Calculated properties

| compound | symmetry | case | experiment | functional | remark | electron affinity (semilocal DFT) [eV] | semilocal IP [eV] |
|---|---|---|---|---|---|---|---|
| (010)-oriented TlAsO2 surface | Cc | - | - | r²SCAN+rVV10 | a learned potential puts a cut that couldn't be used 0.06 J/m² lower | 2.99 | 5.54 |
| (001)-oriented BiS2 surface | C2/m | - | - | r²SCAN+rVV10 | from the mean of two unlike faces | 3.80 | 5.06 |
| ZnGa2SnAs4 | I-42m | (110) surface | - | r²SCAN+rVV10 | - | 4.44 | 5.08 |
| (100)-oriented Ag3SbSe2S2 surface | C2 | - | - | r²SCAN+rVV10 | - | 4.98 | 5.51 |
| (011)-oriented monoclinic FeAsO4 surface | - | - | - | r²SCAN+rVV10 | about 0.6 eV less on a face of like energy | 6.24 | 8.42 |
| Cd2P2Se6 | R-3 | (0001) surface | - | r²SCAN+rVV10 | - | 4.32 | 5.95 |
| (210)-oriented MgCd4S5 surface | I-4 | - | - | r²SCAN+rVV10 | - | 4.39 | 6.37 |
| (001)-oriented orthorhombic BaSi2 surface | Pnma | - | BaSi2 (Pnma): electron affinity 3.2 eV (film) | r²SCAN+rVV10 | about 1.1 eV more on a face of like energy | 2.10 | 3.07 |
| (20-1)-oriented BiCd4O(BO3)3 surface | Cm | - | - | r2SCAN meta-GGA | - | 3.10 | 5.83 |
| (0001)-oriented CsTbS2 surface | P63/mmc | - | - | r²SCAN+rVV10 | 4f levels left out | -0.42 | 2.06 |
| (100)-oriented CdIn2Te2Se2 surface | C2 | - | - | r²SCAN+rVV10 | - | 4.87 | 6.08 |
| CaSb2F12 | P-1 | (001) surface | - | r²SCAN+rVV10 | - | 5.13 | 11.23 |